First-principles data

Sr₄Mg₄Ga₃Sn (Pm, #6) by HSE06 hybrid DFT → computed energy band gap 0.0 eV
ordered Cs₀.₅Na₀.₅IO₃ (Pm, #6) by DD-RSH-CAM → computed minimum direct band gap 6.050 eV, median of the optical transition energies 11.35 eV
CaMgO₂ (Pmmn, #59) by r2SCAN+SOC → hole eff. mass (directional harmonic avg.) 0.975 m₀
SnC (P63mc), +0.8% uniaxial strain along [11-20] by TPSS → CBM effective mass 0.06 m₀
Fe₂TeS₆ (P4₂/mnm, #136) by HSEsol → maximum local spin moment 3.021 μB
PbGe₉ (I-4m2, #119), -0.5% (100) biaxial strain by DFT (PBEsol) → computed energy band gap 0.0 eV
TaCo₂ (Fd-3m, #227), -1.5% (001) biaxial strain by EAM (force field) → average volume per atom 13 Å³/atom [experiment: unstrained TaCo2 (Fd-3m): volume 12.59 Å³/atom (diffraction)]
Fe2CoB2 (P4/mbm) by DFT (PBEsol) (remark: doubtful) → uniaxial magnetocrystalline anisotropy constant K_u (positive for easy axis) -0.085 MJ/m³
YWO₄ (Cmmm, #65) by DFT-LDA → average volume per atom 13 Å³/atom
NiMoF6 (R-3), +1.2% uniaxial strain along [0001] by r2SCAN meta-GGA → average volume per atom 13 Å³/atom
UPtGe (P-62m, #189) by HSE06 hybrid DFT → near-Fermi-level density of states (DOS, window half-width ≈ 0.2 eV) 0.516 states/eV per atom, spin polarization near E_F 29.85 %, maximum local spin moment 2.080 μB
Co₄NiCu₃ (R-3m, #166), P = 7.5 GPa by DFT (PBEsol) → average volume per atom 10 Å³/atom
C₄H₁₆Cl₆N₂Pt (Immm, #71) by evGW@r2SCAN → computed energy band gap 5.9 eV
TaNb₂ReS₈ (P-6m2, #187) by rev-vdW-DF2 → average volume per atom 19 Å³/atom
WC (P4/nmm, #129) by MACE-MPA-0 (machine-learned potential) → average volume per atom 10 Å³/atom [experiment: WC (P-6m2): volume 10.38 Å³/atom (300 K, diffraction)]
Pt₂NiAl₃ (P-4m2, #115), P = 16 GPa by r2SCAN meta-GGA → relative volume change -8.436 %
MnPt7 (I4/mmm) by r2SCAN meta-GGA → near-Fermi-level density of states (DOS, window half-width ≈ 0.2 eV) 0.970 states/eV per atom, spin polarization near E_F 16.47 %, maximum local spin moment 4.070 μB
ordered Sc₀.₆₂₅Ga₀.₃₇₅N (C222, #21) by DFT (PBEsol) → average volume per atom 11 Å³/atom
Sr₂FeO₃Cl (P4/nmm, #129) by optB88-vdW → near-Fermi-level density of states (DOS, window half-width ≈ 0.4 eV) 0.366 states/eV per atom, spin polarization near E_F -75.15 %, maximum local spin moment 3.641 μB [experiment: ordered moment 3.93 μB (for Fe, at 4 K, by neutron diffraction, on a powder)]
Cs₂AgBiCl₆ double perovskite by GLLB-SC → CBM effective mass 0.37 m₀
Ir₂Co₈NiPt (C2, #5) by PBEsol+DMFT → largest long-lived d-shell local moment in the paramagnetic state 0.846 μB, highest instantaneous on-site magnetic moment of the d electrons 1.651 μB, quasiparticle mass enhancement 1/Z 2.040
Mn₃Ni₅ (Cmmm, #65), [010] axis strained by +2%, remaining dimensions unchanged by SOGGA → net magnetic moment μ 1.7 μ_B/atom
Cr2RhPt (Cmmm) by MACE-MPA-0 (machine-learned potential) (remark: not the ground state) → average volume per atom 14 Å³/atom
Hf2Ti2Mn3Ir (Pmmm), +1.6% biaxial strain in the (100) plane, other dimensions held by DFT (PBEsol) → net magnetic moment μ 0.1 μ_B/atom